ordered Sn0.125Ge0.25Si0.625 (space group P-42m) by LAK -> calculated band gap 0.74 eV
Na3BiS4 (space group I-43m), cell parameters taken from Na3SbS4 by r²SCANh -> calculated band gap 1.79 eV
Ag2SnSTe2 (space group P3m1) by optB88-vdW -> calculated band gap 0.00 eV
zabuyelite (Li2CO3) by HSE06 -> calculated band gap 7.20 eV; vs lab value: optical gap = 7.5 eV (roughly, between 7.1 and 7.6 eV by the onset's assumed shape, at 295 K, by reflection electron energy loss spectroscopy)
alpha-MgSO4 by HSE06 -> calculated band gap 7.88 eV
ordered Mg0.5Hg0.25Zn0.25Se0.25Te0.75 (space group Cm) by r²SCAN -> calculated band gap 0.90 eV
LaAuSn (space group P63mc) by vdW-DF -> calculated band gap 0.00 eV
ordered Ga0.75Al0.25P0.25Sb0.75 (space group Cm), (010)-plane biaxial strain: -1% by mBEEF -> calculated band gap 0.35 eV
ordered Ga0.5Al0.5P0.75Sb0.25 (space group R3m) by PBEsol -> calculated band gap 0.00 eV
Pd6FeCoAg4 (space group I4/mmm) by PBEsol+DMFT (remark: not the ground state) -> calculated band gap 0.00 eV
SrIn4Bi2 (space group C2/m) by HSEsol+SOC -> calculated band gap 0.00 eV
CuAgZnSiSTe3 (space group P1), (001)-plane biaxial strain: +1.6% by PBEsol -> calculated band gap 0.22 eV
KBeP (space group P-6m2) by vdW-DF2 -> calculated band gap 1.07 eV
ScHfTaO6 (space group P4_2nm), +3% [100] uniaxial strain by GW (G0W0 from r²SCAN) -> calculated band gap 5.13 eV
BaSi2 (space group P4332) by LDA (VWN) -> calculated band gap 0.00 eV; vs lab value: BaSi2 (phase not stated): band gap = 1.3 eV (indirect, approximate)
BaRhGa (space group P4/nmm) by HSE06 -> calculated band gap 0.00 eV